According to DFT (r2SCAN), ScCu2 in I4/mmm has an a-axis length of 3.272 Å and a c lattice constant of 8.335 Å. According to DFT (PBE), In4Te3 in Pnnm has an a-axis length of 13.041 Å, a unit cell dimension b of 16.104 Å and a c lattice constant of 4.514 Å. As measured, it has a = 12.749 Å (single crystal, single-crystal X-ray diffraction, on the paper's own axes). At the hybrid DFT (HSE06) level, pyrochlore neodymium zirconate shows an a-axis length of 10.685 Å. Experimentally, it has a = 10.684 Å (diffraction). According to revPBE, A15 triniobium aluminide has an a-axis length of 5.219 Å. In experiments on it, a = 5.187 Å (experimental column of Table I). At the revPBE level, tetragonal dimanganese boride shows an a-axis length of 5.092 Å and a c lattice constant of 4.189 Å. Measurements on it find a = 5.148, c = 4.208 Å (CuAl2 type, X-ray diffraction). At the r²SCAN0 level, triiron phosphide in #82 shows an a-axis length of 9.305 Å and a c lattice constant of 4.757 Å. Measurements on it find a = 9.107, c = 4.46 Å (tetragonal). According to DFT (r2SCAN), olivine-type Mg₂GeSe₄ has an a-axis length of 13.490 Å, a unit cell dimension b of 7.844 Å and a c lattice constant of 6.335 Å. According to DFT (r2SCAN), iridium disulfide in #62 has an a-axis length of 19.947 Å, a unit cell dimension b of 3.580 Å and a c lattice constant of 5.655 Å. In the lab, it shows a = 19.791, b = 3.567, c = 5.624 Å (diffraction, on the paper's own axes). According to BLYP, beta-Ag2Te in P21/c (remark: it relaxed far from the starting structure) has an a-axis length of 14.111 Å, a unit cell dimension b of 6.296 Å, a c lattice constant of 9.039 Å and a beta of 115.02 °. In experiments on it, a = 8.162, b = 4.467, c = 8.973 Å (monoclinic beta phase, P21/c setting, on the paper's own axes). According to r²SCANh, BiSbTeSe2 in R3m has an a-axis length of 4.183 Å and a c lattice constant of 30.588 Å. In experiments on it, a = 4.16, c = 29.41 Å (powder XRD of crushed crystals). According to optB86b-vdW, wolframite indium niobate has an a-axis length of 4.867 Å, a unit cell dimension b of 5.825 Å, a c lattice constant of 5.169 Å and a beta of 91.02 °. Experiment gives InNbO4 (P2/c) a = 4.843, b = 5.771, c = 5.149 Å (powder X-ray diffraction at ambient conditions, on the paper's own axes). At the SCAN level, chalcopyrite copper indium diselenide shows an a-axis length of 5.791 Å and a c lattice constant of 11.639 Å. Experimentally, it has a = 5.785, c = 11.56 Å (chalcopyrite, 298 K). At the rev-vdW-DF2 level, CdI2-type iron(II) iodide shows an a-axis length of 3.963 Å and a c lattice constant of 6.647 Å. Experimentally, it has a = 4.04, c = 6.74 Å (CdI2 type). At the PBE+D3 level, pyrite-type SiP2 in Pa-3 shows an a-axis length of 5.668 Å. Experiment gives it a = 5.707 Å (298 K, diffraction). At the r²SCAN+rVV10 level, monoclinic GeP in C2/m shows an a-axis length of 15.566 Å, a unit cell dimension b of 3.632 Å, a c lattice constant of 9.319 Å and a beta of 103.15 °. In the lab, GeP (C2/m) shows a = 15.195, b = 3.634, c = 9.194 Å (single crystal, single-crystal X-ray diffraction, on the paper's own axes). According to DFT (r2SCAN), Fe3Si in Fm-3m has an a-axis length of 5.617 Å. When it is measured, a = 5.64 Å.